Computed values

MACE-MPA-0 (machine-learned potential) gives TaCu6Ni2 in C2/m a volume of 12.4 Å³ per atom.
PET-OMat-S (machine-learned potential) gives Sr2GaSe4 in P2_1/c a volume of 28.5 Å³ per atom.
r2SCAN predicts that Cd3Sn2Se2Te3 in C2/m (biaxial ε∥ = +0.75%, (001) plane) has a volume of 28.1 Å³ per atom.
PBEsol gives Pt5Ni2 in I4/mmm (+1.5% uniaxial strain along [110]) a volume of 13.8 Å³ per atom.
r2SCAN predicts that Sc5TiZn6 in Immm has a volume of 18.0 Å³ per atom.
Experiment gives CO2 (Pa-3) at ambient pressure a volume of 14.82 Å³/atom (150 K, diffraction). vdW-DF3-opt1 gives CO2 in P4_2/mnm (external pressure of 4 GPa) a volume of 11.0 Å³ per atom.
In the lab, unstrained RuAl (Pm-3m) shows a volume of 13.39 Å³/atom (diffraction). PBEsol gives B2 RuAl (biaxial ε∥ = -0.8%, (110) plane) a volume of 13.0 Å³ per atom.
EAM (force field) gives TiAlMo5 in Fmm2 (at 6 GPa) a volume of 15.6 Å³ per atom.
PBEsol predicts that Mo3Al2 in P4/mbm has a volume of 15.0 Å³ per atom.
PBEsol gives K4Na2PBi in P-6m2 a volume of 34.1 Å³ per atom.
r2SCAN+D3(BJ) predicts that LiBi4Ta3O14 in C2/c has a volume of 13.4 Å³ per atom.
MACE-MPA-0 (machine-learned potential) predicts that In4GaSb2As3 in Cm has a volume of 30.9 Å³ per atom.